Within r²SCAN, the (1 0 0) surface plane of YTiGe [P4/nmm] (film 8.0 angstroms in thickness) (remark: doubtful: it includes the strain energy of another functional's geometry) is found to have a surface energy γ of 1.68 J m⁻².
Within rev-vdW-DF2, gallium at the tin position (Ga_{Sn}) in tin(II) oxide [Pmmn] (biaxial ε_∥ = -1.6% on (100), 12.5% Ga) is found to have a mean density of states in a window of roughly ±0.4 eV centred on E_F of 0.127 states/eV per atom.
A neutral S-on-W antisite (next to 6 Se) in W2SSe3 [Pmn21] (24-atom cell, from the pure elements) was studied in rev-vdW-DF2, where its E_form equals 4.48 eV.
Within GGA-PBE, the (0001) surface plane of hcp scandium (film 20.6 angstroms in thickness) is found to have a surface energy γ of 1.28 J m⁻².
Within revPBE+D3(BJ), K₃ZnHg₂Sb₃ [R32] is found to have a mean density of states in a window of roughly ±0.4 eV centred on E_F of 0.057 states/eV per atom and a ΔE_mix vs. P6̄m2 KHgSb and P6̄m2 KZnSb of 2.945 meV per atom.
Within GGA-PBEsol, ordered PbTe₀.₅S₀.₅ [R3̄m] is found to have a heat of formation of -0.44 eV atom⁻¹.
Within PET-OMat-S (machine-learned potential), Ga substituting for Si (next to 2 Ge and 2 Si) in SiGe [I-4m2] (1 in 15) is found to have a substitution energy of 0.20 eV.
Within LDA, a neutral missing tellurium atom (v_{Te}) (site 1 of 3) in ordered MoS₀.₅Se₀.₇₅Te₀.₇₅ [P3m1] (36-atom host supercell) is found to have a calculated gap between the highest occupied and lowest unoccupied levels of 0.000 eV.
The (1 0 0) surface plane of ZrVSi [P4/nmm] (film 11.1 angstroms in thickness) was studied in AM05, where its calculated band gap equals 0.00 eV.
Nitrogen at the oxygen position (N_{O}) (4-fold site) in AgCu₇O₄ [P2/m] (1-in-8 replacement) was studied in GGA-PBEsol, where its a-axis lattice constant equals 4.297 Å, its length of lattice vector b equals 5.724 Å, its unit-cell parameter c equals 6.452 Å, its average bond length at the dopant site (4 nearest neighbors) equals 1.797 Å and its change in average atomic volume equals -0.352 %.
AgPbSn [Fmmm] was studied in GGA-PBEsol, where its heat of formation equals -0.01 eV atom⁻¹.
Within r²SCAN+rVV10, WMo2Si6 [C222] is found to have a calculated gap between the highest occupied and lowest unoccupied levels of 0.037 eV.
A neutral missing selenium atom (v_{Se}) (site 3 of 4) in WSSe [Pm] (24-atom host supercell) was studied in PBE0@PBE, where its calculated largest eigenvalue gap in the neighborhood of the Fermi level equals 1.756 eV and its calculated gap between the highest occupied and lowest unoccupied levels equals 1.756 eV. In experiments on WSSe (P3m1), the optical gap is 1.9 eV (film, 1 layer, 0 K, photoluminescence).
AgGaBr₄ [C2/m] was studied in PET-OMat-S+D3(BJ) (machine-learned potential) (remark: without LO-TO splitting), where its highest optical phonon frequency at Γ equals 229 cm⁻¹.
Within PBEsol+D3, a two-dimensional crystal of 4H-stannic sulfide (1-layer-thick film) is found to have a hole conductivity effective mass (directional harmonic mean) of 0.414 mₑ.
Within GGA-PBEsol, the (0001) surface plane of trigonal tellurium [P3₁21] (film 6.0 angstroms in thickness) is found to have a surface energy γ of 0.24 J m⁻².
Within GGA-PBE, ordered Al₀.₆₂₅Ga₀.₃₇₅P₀.₈₇₅Sb₀.₁₂₅ [Cm] is found to have a hole conductivity effective mass (directional harmonic mean) of 0.289 mₑ and a ΔE_mix vs. Cm Ga₈P₇Sb and Cm Al₈P₇Sb of 5.497 meV per atom.
Within GGA-PBEsol, the (101̄0) surface plane of wurtzite aluminium antimonide (film 11.3 angstroms in thickness) is found to have a surface energy γ of 0.55 J m⁻².
Within PBE0@PBE, the (11-20) surface of wurtzite SnC [P63mc] (3.5 Å film, hydrogen-capped) is found to have an electron affinity of 1.00 eV.
Within HSE06@PBE, the (0 1 0) surface plane of ditantalum pentoxide [Cmmm] (film 19.7 angstroms in thickness) is found to have a calculated band gap of 2.84 eV. In the lab, bulk Ta2O5 (phase not stated) shows a band gap of 3.85 eV (crystalline).
Within GGA-PBE, ordered Cd₀.₅Hg₀.₅Se₀.₅Te₀.₅ [P3m1] is found to have an atomic volume of 33.3 Å3/atom.
Within GGA-PBE, a neutral O interstitial in NbWS4 [P-6m2] (24-atom cell, from the pure elements) (remark: doubtful: it includes the strain energy of another functional's geometry) is found to have an E_form of 0.27 eV.
Within r²SCAN, CdHg3SeTe3 [Cm] is found to have a heat of formation of -0.30 eV atom⁻¹.
Within LDA, O substituting for H in ε-TiH2 [I4/mmm] (25% O) is found to have a mean density of states in a window of roughly ±0.4 eV centred on E_F of 0.363 states/eV per atom.
ordered Hf₀.₅Ti₀.₅Br₂.₅Cl₁.₅ [P1] was studied in PBE+D3(BJ), where its calculated density equals 4.170 g/cm³, its ⟨d_NN⟩ equals 2.417 Å, its a-axis lattice constant equals 6.208 Å, its length of lattice vector b equals 6.358 Å, its unit-cell parameter c equals 7.659 Å and its mean nearest-neighbour (NN) separation for chlorine equals 2.379 Å.
Cs₂NiO₂ [I4/mmm] was studied in GGA-PBEsol, where its a-axis lattice constant equals 4.353 Å and its unit-cell parameter c equals 13.39 Å. Experiment gives Cs2NiO2 (I4/mmm) a = 4.407, c = 13.561 Å (298 K, powder X-ray diffraction).
Within PET-OMAD-S (machine-learned potential), YCu [Pm3̄m] is found to have a polycrystalline longitudinal elastic wave velocity v_l of 4.312 km s⁻¹, a polycrystalline transverse sound velocity of 2.311 km s⁻¹ and a θ_D from elastic constants of 282.7 K. When YCu (Pnma) is measured, the Debye temperature is 260 K (calorimetric, calorimetry 2-80 K).
YNi₂Pt₃ [Cmmm] was studied in LDA, where its heat of formation equals -0.62 eV atom⁻¹.
Within r²SCAN, a neutral Ti interstitial in zinc-blende TiC [F-43m] (54-atom cell, Ti-rich) (remark: doubtful: it includes the strain energy of another functional's geometry) is found to have an E_form of 1.40 eV.
Within HSEsol, the (100) surface of stishovite (SiO2) [P42/mnm] (4.2 Å film) is found to have a VBM depth below vacuum of 10.26 eV. Experimentally, SiO2 (amorphous) has an ionisation energy of 9.4 eV.
rhombohedral arsenic was studied in rev-vdW-DF2, where its C44 equals 42.44 GPa and its Poisson's ratio (Voigt–Reuss–Hill average) equals 0.217. In experiments on As (R-3m), the C44 is 22.6 GPa (α-As).
A neutral N vacancy in rock-salt ZrN [Fm-3m] (32-atom cell, Zr-rich) was studied in rev-vdW-DF2 (remark: doubtful: it includes the strain energy of another functional's geometry), where its E_form equals -0.26 eV.